{"compound": "In₃Ga₂AlN₆", "space_group": "P3m1, #156", "system": "uniaxial strain ∥ [11-20]: -1.5%", "method": "DFT-PBEsol", "remark": "doubtful: the gap is so narrow that the bands may be crossed or inverted", "calculated smallest direct gap [eV]": 0.072}
{"compound": "Mn₂FeNi", "space_group": "P4mm, #99", "method": "MEAM (force field)", "cell volume per atom [Å³ per atom]": 12.0}
{"compound": "BaSrF₄", "space_group": "P4/nmm, #129", "system": "(001)-plane biaxial strain: +0.5%", "method": "SevenNet-0 (machine-learned potential)", "strain energy per atom [meV per atom]": 0.336, "mean in-plane stress (negative in compression) [GPa]": 0.575}
{"compound": "TiS₂", "system": "free-standing 2D crystal", "method": "DFT (LDA)", "lowest ω_opt(Γ) (< 0 if imaginary) [cm^-1]": 167.8}
{"compound": "K₂NiO₂", "space_group": "I4/mmm, #139", "system": "(001)-plane biaxial strain: -1%", "method": "PBE+U", "magnetization M [μB per atom]": 0.40}
{"compound": "Ca2MgPdHg", "space_group": "Imm2", "method": "PET-OMat-S (machine-learned potential)", "lowest ω_opt(Γ) (< 0 if imaginary) [cm^-1]": 56.93}
{"compound": "TlAlSb₂", "space_group": "P-4m2, #115", "method": "DFT-r2SCAN", "calculated band-gap energy [eV]": 0.00}
{"compound": "Ga3P2Sb", "space_group": "I-4m2", "system": "-4.5% biaxial strain in the (110) plane", "method": "PET-MAD-S 1.6+D3(BJ) (machine-learned potential)", "strain energy per atom [meV per atom]": 35.45, "mean in-plane stress (negative in compression) [GPa]": -5.968}
{"compound": "CrC", "space_group": "Fm-3m", "method": "DFT-PBE", "cell volume per atom [Å³ per atom]": 8.4}
{"compound": "triphylite (LiFePO₄)", "system": "(001)-plane biaxial strain: -2%", "observed": "unstrained LiFePO4 (orthorhombic olivine, Pnma): saturation moment per atom = 0.6286 μB (single crystal, in a saturating field, 5 K, pulsed-field magnetization)", "method": "DFT-r2SCAN", "remark": "not the ground state", "magnetization M [μB per atom]": 0.57}
{"compound": "Y₂CuO₄", "space_group": "I4/mmm, #139", "system": "2 GPa", "method": "PET-OMat-S (machine-learned potential)", "cell volume per atom [Å³ per atom]": 12.4}
{"compound": "rock-salt SiC", "space_group": "Fm-3m", "system": "+3.6% uniaxial strain along [111]", "observed": "unstrained SiC (3-layer polytype, F-43m): highest zone-centre phonon = 795 cm⁻¹ (Raman)", "method": "PBE+D3(BJ)", "remark": "without LO-TO splitting", "highest optical phonon frequency at Γ [cm^-1]": 382}